Calculated properties

InAlAsSb(11-20) surface [R3m, #160], slab thickness = 4.3 Å by DFT-LDA -> electron affinity 3.8 eV
tin telluride (SnTe) [P63/mmc, #194] by DFT (PBEsol) -> volume 32 Å³/atom; vs experimental value: SnTe (Fm-3m): volume 31.45 Å³/atom (diffraction)
Y3Sc2(11-20) surface [R-3m, #166], slab thickness = 3.4 Å by HSE06 hybrid DFT (remark: doubtful: it includes the strain energy of another functional's geometry) -> surface energy 1.2 J/m2
IrRhZnAl [F-43m], (110) surface, 6.3 Å film by r2SCAN+SOC -> work function 4.8 eV
Mg2LaSnGe(100) surface [I4mm, #107], slab thickness = 6.6 Å by HSE06 hybrid DFT -> work function 3.8 eV
Nb3Si5C8 [P3m1, #156] by PET-OMAD-S (machine-learned potential) -> energy of formation 0.0 eV/atom
Ba4Ag2N [P21/m], (010) surface, 11.5 Å film by r2SCAN+SOC (remark: doubtful: the cells may differ in a second way, such as a distortion that only some of them made, so their differences needn't come from the stated change) -> density of states within about 0.2 eV of the Fermi level 0.840 states/eV per atom
wolframite-type scandium niobate [P2/c, #13], Au_Sc defect, site fraction 1/4 by HSE12s -> calculated widest gap near the Fermi level 2.034 eV, calculated gap between filled and empty levels 2.034 eV, net spin moment of the cell 2 μB, largest spin moment on one atom 1.042 μB; vs experimental value: undoped ScNbO4 (monoclinic wolframite-type, P2/c): band gap 4.8 eV (powder, UV-vis diffuse reflectance)
HfTi2Al2, thin (100)-oriented layer, ca. 7 Å thick, in the ordered crystal's own setting by HSE12s -> calculated band gap 0.0 eV
K2LaO6At [Fm-3m, #225] by PET-MAD-S 1.6 (machine-learned potential) -> volume 16 Å³/atom
BaLa2PdO5 [P4/mbm, #127] by HSE06 hybrid DFT -> lattice constant a 6.869 Å, lattice constant c 5.923 Å
Hf3Nb3TiC7 [Cm, #8], V_C× defect (site 5 of 7), 42-atom supercell, referenced to the pure elements by HSE06 hybrid DFT (remark: doubtful: it includes the strain energy of another functional's geometry) -> defect formation energy 0.2 eV